Simulation summary

HgNaAsO4 (space group Cmcm, #63) / r2SCAN / formation energy: -1.29 eV atom⁻¹
AgPd8 (space group I4/mmm, #139) / r2SCAN (remark: the magnetic order is undecided) / maximum local magnetic moment: 0.25 μB / magnetic polarization J: 0.16 T / modulus of the electron spin polarization P(E_F): 25 % / ferromagnetic stabilization energy relative to the lowest competing magnetic order: 1 meV per magnetic atom
SnZn8Ag16Si7O32 (space group P1, #1) / r2SCAN / net magnetization: 0.00 μB per atom
AgCd2InSe2S2 (space group Cm) / G0W0@r2SCAN (with r2SCAN's spin-orbit coupling added) / theoretical smallest direct gap from G0W0 with spin-orbit coupling: 1.10 eV / smallest vertical gap minus band gap by single-shot GW including spin-orbit effects: 0.00 eV
CdBaPF (space group P4/nmm, #129) / HSE06+D3 / formation energy: -2.02 eV atom⁻¹
rubidium metavanadate (RbVO3) (space group Pbcm, #57) / r2SCAN+rVV10 / modulus of rigidity: 16 GPa / E-modulus: 41 GPa
Mg2BaO3 (space group Immm, #71) / r2SCAN / STH level depth: 1.48 eV / hole self-trapping energy: 0.38 eV / depth of the small hole polaron state localised on oxygen: 1.48 eV
MgY2Se4 (space group Fd-3m, #227) / r2SCAN (remark: no self-trapped carrier was found) / hole self-trapping energy: 0.00 eV
SnPt7 (space group Fm-3m, #225), Vac_Pt^× / r2SCAN with the RPA's correction / V_Pt formation energy (RPA-corrected): 1.04 eV
InAsSe (space group Pbam) / r2SCAN+rVV10 / net magnetization: 0.00 μB per atom
chalcopyrite magnesium silicon arsenide (space group I-42d, #122), Vac_Mg^× / r2SCAN / change in net spin moment caused by a single vacancy: 0.00 μB
potassium dititanate (K2Ti2O5) (space group C2/m, #12), (111) slab / r2SCAN+rVV10 / γ_surf: 0.66 J/m2
Zn3Ta (space group Pm-3m, #221), (221) slab / PBEsol / γ_surf: 2.37 J/m2
Nb2BaO4 (space group Pbcm, #57), (010) slab / the study of adsorption in HSE06+D4 (starting from r2SCAN's structures) (remark: at this coverage) / HSE06+D4 adsorption energy of hydrogen: 0.23 eV
In3MgSc5 (space group P6_3/mcm, #193) / r2SCAN / formation energy: -0.46 eV atom⁻¹
AlTlSiO4 (space group P2_1/c, #14) / r2SCAN / volume: 15.1 Å3/atom [measured: volume = 15.04 Å³/atom (diffraction)]